Simulation summary

We ran r2SCAN+rVV10 on BeGa2Se4 (I-4) and found that its B0 is 54 GPa.
When La16Ni7VO24F16 (P-1) is calculated with r2SCAN+U, the B0 is 107 GPa.
We ran r2SCAN+rVV10 on Mg2TeSe (I-42d) and found that its B0 is 44 GPa.
When Hf4OsIrPd2Sn2AsTe (R3m) is calculated with r²SCAN, the B0 is 150 GPa.
We ran r2SCAN+rVV10 on CuInSe2 (Pbam) and found that its B0 is 36 GPa. When CuInSe2 (I-42d) is measured, the bulk modulus is 72 GPa (X-ray diffraction in a diamond anvil cell).
We ran r²SCAN on NiIr3Zn4 (Im-3m) and found that its B0 is 215 GPa.
We ran r²SCAN on MnCo2Si2 (P-3m1) and found that its B0 is 184 GPa.
When Sc3Nb3Os8Sn2 (Pm-3m) is calculated with r2SCAN+rVV10, the B0 is 244 GPa.
When Ti3VC4 (Pm-3m) is calculated with r²SCAN, the B0 is 277 GPa.
When BaSc8As4Se6 (P2/m) is calculated with GGA-PBEsol, the B0 is 66 GPa.
When BaAl4 (Cmcm) is calculated with r²SCAN, the B0 is 53 GPa.
When RbHf2TaN4 (P-6m2) is calculated with r²SCAN, the B0 is 178 GPa.